Calculated properties

compound; symmetry; case; theory; remark; ionization potential (IP) [eV]; measured
TiO2; Pnma; (001) surface, 18.0 Å film; HSE06; -; 7.59; TiO2 (P42/mnm): ionisation energy 7.36 eV (single crystal, (001) face, photoelectron spectroscopy)
Hf2ZrSe6; P-31m, No. 162; two-dimensional structure, layer number N = 1; LDA; -; 5.74; -
Ge2STe; Cm, No. 8; (010) surface, 8.1 Å thick film; WC; -; 4.89; -
LaSi2NbO8; I-4m2, No. 119; (100) surface, 6.9 Å thick film; HSE06@PBE; -; 8.36; -
GeBi2Te4; -; Ti_{Bi} (site 2 of 2) in a sheet, 1 of 8 replaced; r2SCAN; doubtful; 4.75; -
HfZrS2Se2; -; two-dimensional structure; r2SCAN; -; 6.19; -
InGaSeTe; R3m, No. 160; two-dimensional structure, 2-layer slab; PBE+D3(BJ); doubtful; 5.59; -
alpha-gallium(III) oxide; R-3c, No. 167; (0001) surface, 6.7 Å thick film; HSE06@PBE; -; 8.19; -
CaI2; Pnnm; (001) surface, 6.8 Å film; PBEsol; -; 5.83; -
Bi2Sb2SeTe5; -; two-dimensional structure; HSE06; doubtful; 5.44; -
2H-gallium antimonide; -; (10-10) surface, 3.7 Å thick film; PBE+D3(BJ); -; 4.90; GaSb (F-43m): ionisation energy 4.91 eV
rock-salt potassium chloride; Fm-3m, No. 225; (110) surface, 6.8 Å thick film; r2SCAN; -; 5.93; KCl (Fm-3m): ionisation energy 8.72 eV (photoelectric threshold)
InTe; C2/m; (010) surface, 6.7 Å film; PBEsol; -; 4.81; -
α-GeSe; Pnma; sheet, 3 layers; revPBE; -; 4.40; GeSe (orthorhombic layered, Pnma): ionisation energy 5.48 eV (XPS)
K4ZnP2; R-3m, No. 166; (11-20) surface, 11.3 Å thick film; r2SCAN; -; 2.73; -
RbTiPBr2; P-6m2, No. 187; (11-20) surface, 6.3 Å thick film; r2SCAN; -; 4.74; -
HgSiN2; P3m1, No. 156; (11-20) surface, 9.4 Å thick film; PBE; doubtful: the cells may differ in a second way, such as a distortion that only some of them made, so their differences needn't come from the stated change; 5.31; -
CdZnSb4; F222; (110) surface, 6.9 Å film; PBE; -; 4.40; -
SnSi2Ge3; Pmn21, No. 31; (100) surface, slab thickness 8.1 Å, H-passivated; PBEsol; -; 4.58; -
diamond cubic Si; Fd-3m; (111) surface, 9.5 Å film, hydrogen-capped; PBE; -; 4.84; -
antifluorite sodium selenide; -; (110) surface, 19.4 Å thick film; PBE; -; 4.62; -
Zn6TeS2Se3; C2; (100) surface, 17.9 Å film; RPBE; -; 5.40; -
Na2ReI6; R-3, No. 148; two-dimensional structure, 2-layer slab; LDA; -; 5.97; -
In5GaAs6; Cm, No. 8; (010) surface, 19.4 Å thick film; PBE; -; 4.78; -